| Compound | Space group | System | Method | Remark | Volume [Å³/atom] | experiment |
|---|---|---|---|---|---|---|
| triclinic C10H6Br2AgAt4N2 | P-1 | P = 1 GPa | HSE06+D3(BJ) | - | 17.1 | - |
| rhombohedral GaCdSbS | R3m | under biaxial strain of +3% in the (11-20) plane | SevenNet-l3i5+D3(BJ) (machine-learned potential) | - | 27.6 | - |
| rhombohedral LiRhSe2 (lithium rhodium selenide) | R-3m | - | MACE-MPA-0 (machine-learned potential) | - | 18.8 | - |
| orthorhombic YSeCl | Pmmn | - | HSE06+D3 | - | 29.2 | - |
| orthorhombic ScInTe3 (scandium indium telluride) | Cmc21 | uniaxial [100] strain of -3% | r2SCAN+D3(BJ) | - | 32.6 | - |
| tetragonal Co-Ni compound CoNi3 | I4/mmm | - | GGA-PBEsol | - | 10.4 | - |
| orthorhombic ordered Mg0.75Zn0.25Se0.25S0.5Te0.25 | Pmm2 | Pmm2 ordering, 29% unlike pairs | PET-OMat-S (machine-learned potential) | - | 25.7 | - |
| monoclinic Ba2SrMgS4 (barium strontium magnesium sulfide) | P2/m | - | r²SCAN | - | 27.6 | - |
| rhombohedral TlVF6 (thallium vanadium fluoride) | R-3 | - | GGA-PBEsol | - | 17.6 | - |
| triclinic C2H7ClN4O4S | P-1 | - | optPBE-vdW | - | 10.7 | volume = 11.04 Å³/atom (295 K, diffraction) |
| monoclinic ordered Sn0.5Ge0.5S0.5Te0.5 | Pm | uniaxial [010] strain of -3% | rev-vdW-DF2 | - | 26.3 | - |
| monoclinic LuMgF5 (lutetium magnesium fluoride) | C2/c | - | r²SCAN | - | 13.6 | - |
| tetragonal Co-Pt-Ni-Al compound Co2PtNi2Al5 | P4mm | P4mm ordering, 27% unlike pairs | MACE-MPA-0 (machine-learned potential) | - | 12.4 | - |
| tetragonal Zr-Pt-Cu compound ZrPt5Cu2 | I4/mmm | - | DFT-LDA | - | 14.3 | - |
| orthorhombic Ta3V3N10 (tantalum vanadium nitride) | Amm2 | under biaxial strain of +1% in the (001) plane | LAK | - | 12.2 | - |
| rhombohedral SrHfS3 (strontium hafnium sulfide) | R-3 | - | revTPSS | - | 25.3 | - |
| orthorhombic Cr2HgN (chromium mercury nitride) | Pmmn | - | PET-OMat-S (machine-learned potential) | - | 13.5 | - |
| orthorhombic La-Pd-Ag compound La4PdAg3 | Pmm2 | - | GGA-PBEsol | - | 26.6 | - |
| cubic Cr-Pt compound CrPt12 | Im-3 | - | SevenNet-l3i5 (machine-learned potential) | not the ground state | 15.9 | - |
| cubic Cr-In compound CrIn | Fd-3m | - | r²SCAN | - | 19.1 | - |
| monoclinic Co-Ni-Cu compound Co4Ni3Cu | P2/m | uniaxial [010] strain of +1% | GGA-PBEsol | - | 10.5 | - |
| hexagonal PdSe (palladium selenide) | P63mc | - | rVV10 | - | 23.1 | PdSe (P42/mbc): volume = 19.50 Å³/atom (153 K, diffraction) |
| SnGeSi8 | Imm2 | -1% uniaxial strain along [001] | HSE | - | 21.5 | - |
| Fe4AlSi3 | P4/mmm | -2.4% biaxial strain in the (100) plane | GGA-PBEsol | - | 10.1 | - |
| Hf2SSe3 | P3m1 | -3% biaxial strain in the (0001) plane | rev-vdW-DF2 | - | 23.0 | - |
| delafossite YCuO2 | R-3m | - | GGA-PBEsol | - | 15.1 | - |
| monoclinic ordered Cd0.4Zn0.6Te0.1S0.3Se0.6 | Pm | - | MACE-MPA-0 (machine-learned potential) | - | 25.6 | - |
| tetragonal BiO2 (bismuth oxide) | P42/mnm | relaxed from Imma | MS-B86bl | - | 15.8 | BiO2 (P21/m): volume = 23.80 Å³/atom (298 K, diffraction) |
| tetragonal Nb-Mo compound NbMo8 | I4/mmm | under biaxial strain of -0.5% in the (001) plane | MACE-MPA-0 (machine-learned potential) | - | 15.9 | - |
| rock-salt LaSb | - | - | GGA-PBEsol | - | 33.6 | volume = 34.35 Å³/atom (diffraction) |
| Cs2Tl2NiPdSe4 | Pmm2 | - | PET-OMat-S (machine-learned potential) | - | 31.3 | - |
| rhombohedral InB4NP4 | R3m | - | r²SCAN | - | 12.9 | - |